Computed values

When Bi4O3(BO3)2 (space group P21/c) is calculated with PBE0, the E_f is -1.63 eV per atom. We ran MS2 on cubic LaV2Al20 (space group Fd-3m) and found that its E_f is -0.23 eV per atom. When γ-tin nitride is calculated with revPBE+D3, the E_f is 0.13 eV per atom. When α-silver gallium oxide is calculated with r²SCAN+D3, the E_f is -1.45 eV per atom. We ran rVV10 on trigonal BaCu2GeS4 (space group P3121) and found that its E_f is -0.87 eV per atom. When orthorhombic perovskite scandium aluminate is calculated with BEEF-vdW, the E_f is -3.28 eV per atom. We ran PBE on orthorhombic EuCdGeSe4 (space group Ama2) and found that its E_f is -0.88 eV per atom. In experiments on AlO(OH) (boehmite, Cmcm), the formation enthalpy is -987.4 kJ/mol (298 K). We ran r2SCAN on δ-aluminum oxyhydroxide (space group Pmn21) and found that its E_f is -2.47 eV per atom. Measurements on CrSi (P213) find a formation enthalpy of -15 kcal/mol (298 K). When cubic chromium monosilicide (CrSi) (space group P213) is calculated with optB86b-vdW, the E_f is -0.26 eV per atom. We ran PBE+D3 on monoclinic RbBiGeS4 (space group P21/c) and found that its E_f is -0.70 eV per atom. When monoclinic barium pentatitanate (BaTi5O11) (space group P21/c) is calculated with HSE06, the E_f is -3.23 eV per atom. In experiments on K2SiO3 (orthorhombic), the formation enthalpy is -2.664 eV/atom. When monoclinic potassium metasilicate (K2SiO3) (space group P21/c) is calculated with B3LYP (remark: it relaxed far from the starting structure), the E_f is -2.52 eV per atom. We ran vdW-DF-cx on tetragonal CsAuI3 perovskite and found that its E_f is -0.72 eV per atom. We ran PBEsol on V2GeC MAX phase and found that its E_f is -0.58 eV per atom. When monoclinic zirconium triselenide (ZrSe3) (space group P21/m) is calculated with r²SCAN+rVV10, the E_f is -1.24 eV per atom. In the lab, SmFeO3 (Pnma) shows a formation enthalpy of -1367 kJ/mol, or -2.834 eV/atom (compiled experimental thermochemistry). We ran r²SCAN+D4 on orthoferrite SmFeO3 (space group Pnma) and found that its E_f is -2.83 eV per atom. In experiments on MoC (phase not stated), the formation enthalpy is -2 kcal/mol (298 K). When gamma'-MoC (space group P63/mmc) is calculated with vdW-DF3-opt2, the E_f is 0.01 eV per atom. As measured, InCl3 (C2/m) has a formation enthalpy of -537 kJ/mol, or -1.39 eV/atom (298 K). When monoclinic indium(III) chloride (InCl3) (space group C2/m) is calculated with r2SCAN, the E_f is -1.39 eV per atom. We ran rVV10 on Ca5(BO3)3F (space group Cm) and found that its E_f is -3.19 eV per atom. We ran vdW-DF2 on Mn3Ta2O8 (space group I41/a) and found that its E_f is -2.53 eV per atom. When K2Hg(CN)4 (Fd-3m) is measured, the formation enthalpy is -32.2 kJ/mol. When cyanospinel potassium tetracyanomercurate is calculated with revTPSS, the E_f is 0.02 eV per atom. Experimentally, Cu2ZnSnS4 (I-4) has a formation enthalpy of -0.6058 eV/atom. When kesterite CZTS is calculated with PBE, the E_f is -0.47 eV per atom. In experiments on AlAs (F-43m), the formation enthalpy is -116.3 kJ/mol (298.15 K). We ran r²SCANh on zinc-blende AlAs (space group F-43m) and found that its E_f is -0.66 eV per atom. When beta-lithium gallate is calculated with BLYP, the E_f is -2.12 eV per atom.